Computed values

With DFT-LDA, we obtain for Cu2Ga2SSe3 in C2, no. 5 a volume of 20.1 Å³ per atom.
Calculations on PtNiAl2 in P21 (+0.8% biaxial strain in the (010) plane) with SCAN yield a volume of 13.2 Å³ per atom.
Calculations on CuBiO3 in R-3c with SevenNet-l3i5 (machine-learned potential) yield a volume of 13.9 Å³ per atom.
With SevenNet-l3i5 (machine-learned potential), we obtain for InAuSe in P4/mmm, no. 123 a volume of 30.2 Å³ per atom.
Calculations on cubic Sr2ZnMoO6 (under biaxial strain of -3% in the (110) plane) with PET-MAD-S 1.6 (machine-learned potential) yield a volume of 12.0 Å³ per atom. In experiments on unstrained Sr2ZnMoO6 (I4/m), the volume is 12.46 Å³/atom (diffraction).
With PET-OMAD-S (machine-learned potential), we obtain for Ba3Al2Si2 in Immm (+1.5% biaxial strain in the (100) plane) a volume of 31.0 Å³ per atom. In the lab, unstrained Ba3Al2Si2 (Immm) shows a volume of 29.86 Å³/atom (diffraction).
With PET-MAD-S 1.6 (machine-learned potential), we obtain for tantalum pentoxide in Cmmm, no. 65 (under biaxial strain of -2% in the (100) plane) a volume of 13.4 Å³ per atom. When unstrained Ta2O5 (Pmmm) is measured, the volume is 12.73 Å³/atom (diffraction).
With optB88-vdW, we obtain for CuInSe2 in P-4m2 (+2% uniaxial strain along [001]) a volume of 26.3 Å³ per atom. In experiments on unstrained CuInSe2 (I-42d), the volume is 24.30 Å³/atom (293 K, diffraction).